* Rb₂LiIrI₆ (P3̄m1, no. 164), at 1 GPa: r²SCAN computed direct band gap 1.688 eV
* BaSrAsI (R3m, no. 160), (112̄0) biaxial strain, ε∥ = +1.6%, ε⊥ = 0: HSE06 computed direct band gap 2.154 eV, strain energy Es 3.655 meV atom⁻¹, mean in-plane stress (negative in compression) 0.899 GPa
* K₄SeSO₆ (P3m1, no. 156), (0001) in-plane biaxial strain of -1%: HISS computed direct band gap 6.524 eV
* wurtzite beryllium oxide, +2% [11̄00] uniaxial strain: HSE06 computed direct band gap 9.408 eV; vs experiment: unstrained BeO (wurtzite, P63mc): band gap = 10.6 eV
* NaIn2GaI4 (P2/m), +1.5% uniaxial strain along [001], other dimensions held: rev-vdW-DF2 computed direct band gap 1.465 eV
* Zn₂Al₂S₂Se₃ (P3̄m1, no. 164): r²SCAN computed direct band gap 1.240 eV
* CdInPSe (R3m): HSE06 computed direct band gap 1.343 eV
* B₂PSb (R3m, no. 160), at 12 GPa: GGA-PBEsol (remark: doubtful: the gap is so narrow that the bands may be crossed or inverted) computed direct band gap 1.825 eV
* KIrSe₂ (P3̄m1, no. 164): GGA-PBEsol computed direct band gap 1.110 eV
* Si₃GeSn₂ (P3m1, no. 156): HSE06 computed direct band gap 0.481 eV
* lanthanum lutetium oxide (P3m1, no. 156), at 6 GPa: HSE06@PBE computed direct band gap 6.453 eV; vs experiment: LaLuO3 (perovskite, Pnma) at ambient pressure: optical gap = 5.6 eV
* BaSr₂CaTe₄ (P2/m, no. 10), (100) biaxial strain, ε∥ = +1%, ε⊥ = 0: MGGAC computed direct band gap 2.486 eV